{"compound": "BiBeHBO4(OH)", "space_group": "P1", "method": "r2SCAN+rVV10", "magnetization M [μB per atom]": 0.0}
{"compound": "DyCrB4", "space_group": "Pbam", "method": "r²SCAN", "remark": "4f moments left out", "largest atom-resolved magnetic moment [μ_B]": 1.64, "saturation magnetic polarisation Js [T]": 0.00, "unsigned degree of spin polarisation at EF [%]": 0.0, "E(lowest non-FM order) − E(FM) [meV per magnetic atom]": -220}
{"compound": "RbLiBe2F6", "space_group": "P1", "method": "r2SCAN+rVV10", "wavenumber of the lowest optical phonon at the Γ point [1/cm]": 84, "max. Gamma-point phonon frequency (incl. LO/TO splitting) [1/cm]": 1012}
{"compound": "Ti2TcB2", "space_group": "P4/mbm", "method": "r²SCAN", "enthalpy of formation [eV/atom]": -0.9}
{"compound": "Li2Si6O13", "space_group": "Cc", "method": "r2SCAN+rVV10", "wavenumber of the lowest optical phonon at the Γ point [1/cm]": 49, "max. Gamma-point phonon frequency (incl. LO/TO splitting) [1/cm]": 1270}
{"compound": "SrMg3P", "space_group": "Pm-3m", "method": "r2SCAN, from the optical spectrum", "free-carrier plasma energy [eV]": 3.66}
{"compound": "Rb2HgO2", "space_group": "R-3m", "method": "r²SCAN", "average volume per atom [A^3/atom]": 30, "measured": "Rb2HgO2 (I4/mmm): volume = 24.20 Å³/atom (diffraction)"}
{"compound": "MnCrN2", "space_group": "P4/mmm", "method": "PBEsol, harmonic", "GGA-PBEsol frequency of the leading phonon instability (negative, 0 if absent) [1/cm]": -99, "maximum phonon frequency (PBEsol) [1/cm]": 636}